At the MACE-MPA-0 (machine-learned potential) level, CdSiNSb in P3m1 (+1.5% strain along [1$\bar{1}$00], no Poisson relaxation) (remark: without LO-TO splitting) shows a highest optical phonon frequency at Γ of 783 1/cm.

According to PBE+U, orthorhombic RbZnVF6 in #74 has a cell volume per atom of 16.4 Å^3/atom.

At the LDA level, Ru$_{3}$Si$_{2}$ in P$\bar{6}$m2 shows a density of states N(E) averaged over approximately E$_{F}$ ± 0.2 eV of 1.023 states/eV per atom.

According to PBEsol, MoCr$_{6}$Co in P$\bar{6}$m2 has an enthalpy of formation of 0.39 eV per atom.

At the PBEsol level, CrFe$_{2}$B$_{3}$ in Amm2 shows a cell volume per atom of 8.0 Å^3/atom.

According to PBEsol, CoPd$_{2}$Si$_{6}$ in Immm (fixed CoNi$_{2}$Si$_{6}$ cell) has a D(E$_{F}$) of 0.121 states/eV per atom.

At the PBEsol level, K2IrF6 in P-3m1 shows a magnetization M of 0.11 Bohr magnetons per atom.

According to LAK, ordered Ga$_{0.8}$Al$_{0.2}$Bi in I$\bar{4}$ (remark: doubtful) has a density of states N(E) averaged over approximately E$_{F}$ ± 0.2 eV of 0.025 states/eV per atom.

At the PBEsol level, scheelite-type KRuO$_{4}$ (+4.5% (110) biaxial strain) shows a largest local spin magnetic moment μ$_{spin}$ of 0.357 μB and an average in-plane normal stress (+ tensile, − compressive) of 1.444 GPa. When unstrained KRuO4 (I41/a) is measured, the ordered moment is 0.57 μB (for Ru, 3.5 K, neutron powder diffraction).

According to PBE+D3(BJ), In$_{2}$B$_{4}$N$_{5}$As in P3m1 (remark: doubtful: the k-mesh, or the interpolation on it, may be too coarse) has a density of states N(E) averaged over approximately E$_{F}$ ± 0.4 eV of 0.199 states/eV per atom.

At the PBEsol level, ordered Mg$_{0.5}$Zn$_{0.5}$Te in P3m1 (-0.8% (0001) biaxial strain) shows a total energy per atom referenced to zero strain of 1.031 meV atom⁻¹ and an average in-plane normal stress (+ tensile, − compressive) of -0.633 GPa.

At the SevenNet-0 (machine-learned potential) level, SrZrRu$_{6}$Si$_{4}$ in P6/mmm shows a lowest zone-center optical phonon frequency (negative if imaginary) of -116.3 1/cm.

At the r2SCAN+SOC level, ScRuCd$_{2}$ in Fm$\bar{3}$m shows a cell volume per atom of 18.2 Å^3/atom.

According to HSE06@PBE, MgCdZn$_{2}$O$_{4}$ in Pm (+2% strain along [001], no Poisson relaxation) has a calculated direct band gap of 2.349 eV.

At the PBEsol level, GaAl$_{6}$PAs$_{6}$ in Imm2 shows a harmonic mean of the directional hole effective masses of 0.241 m_0.

According to LDA, Co$_{3}$Pd in Imm2 (FM spin arrangement) (remark: doubtful: it includes the strain energy of another functional's geometry) has an enthalpy of formation of 0.10 eV per atom.

At the PET-OMat-S+D3(BJ) (machine-learned potential) level, HfZr$_{2}$TiO$_{8}$ in Cm (+0.75% (010) biaxial strain) shows a cell volume per atom of 13.7 Å^3/atom.

At the PW91 level, a sheet of NbMoS$_{4}$ (uniaxial strain of +1% in the sheet plane, transverse to the shortest primitive vector) shows a density of states N(E) averaged over approximately E$_{F}$ ± 0.2 eV of 0.489 states/eV per atom, a total energy per atom referenced to zero strain of 0.899 meV atom⁻¹ and a uniaxial membrane stress (negative in compression) of 1.046 N/m.

According to PBE, a sheet of PbCdBr4 (+1% biaxial strain in its plane) has an electron affinity χ of 3.92 eV.

According to PBE, alpha-quartz SiO$_{2}$ (remark: doubtful: it includes the strain energy of another functional's geometry) has an enthalpy of formation of -2.76 eV per atom. Measurements on it find a formation enthalpy of -910.94 kJ/mol, or -3.1471 eV/atom (alpha, 298 K).

At the PBE level, 1T-Li$_{2}$MnO$_{2}$ (remark: doubtful: it includes the strain energy of another functional's geometry) shows an enthalpy of formation of -1.61 eV per atom.

At the PBEsol level, LiNbO3-type MgTiO3 in R3c shows a harmonic mean of the directional hole effective masses of 1.820 m_0, a G$_{Hill}$ of 83.90 GPa, a modulus of elasticity (Hill average) of 216.3 GPa, an elastic constant C$_{11}$ of 318.4 GPa and an elastic constant C$_{12}$ of 128.4 GPa.

At the GFN1-xTB (tight binding) level, ordered AlP$_{0.6}$As$_{0.4}$ in Cm shows a bulk modulus K of 69 GPa.

At the PBEsol level, TiC in P6$_{3}$/mmc shows a density of states N(E) averaged over approximately E$_{F}$ ± 0.2 eV of 0.131 states/eV per atom.

According to PBEsol, LaCoAs3 in C2/m has a cell volume per atom of 23.3 Å^3/atom.

At the PW91 level, Cs$_{2}$S$_{3}$ in Cmc2$_{1}$ (shear strain of +5.4% between the [010] and [001] directions) shows a calculated VBM–CBM gap of 1.32 eV.

According to PBEsol, Ta$_{3}$WN$_{4}$ in Imm2 (-1% (010) biaxial strain) has a density of states N(E) averaged over approximately E$_{F}$ ± 0.2 eV of 0.287 states/eV per atom, a total energy per atom referenced to zero strain of 5.321 meV atom⁻¹ and an average in-plane normal stress (+ tensile, − compressive) of -8.134 GPa.

At the PBEsol level, thortveitite-type In2Ge2O7 in C2/m shows a cell volume per atom of 13.0 Å^3/atom. When it is measured, the volume is 12.54 Å³/atom (diffraction).

At the PBE+D3(BJ) level, ordered ZrSe$_{1.5}$S$_{0.5}$ in Cm (+1% (100) biaxial strain) shows a longest Zr bond length in the first coordination shell of 2.705 Å and an out-of-plane strain ε$_{⊥}$ for the (100) orientation of -0.396 %.

At the LAK level, Ta2O5 in Pbam (-1% biaxial strain in the (001) plane) shows a calculated VBM–CBM gap of 3.65 eV. In the lab, unstrained Ta2O5 (phase not stated) shows a band gap of 4.0 eV.

At the PBE+D3(BJ) level, SnGe$_{3}$Si$_{2}$N$_{8}$ in Pm (+0.8% strain applied along the [100] axis) shows a calculated VBM–CBM gap of 2.32 eV.

According to MACE-MPA-0 (machine-learned potential), Ag$_{3}$Zn$_{3}$Ga$_{2}$ in Amm2 has a bulk modulus K of 68 GPa.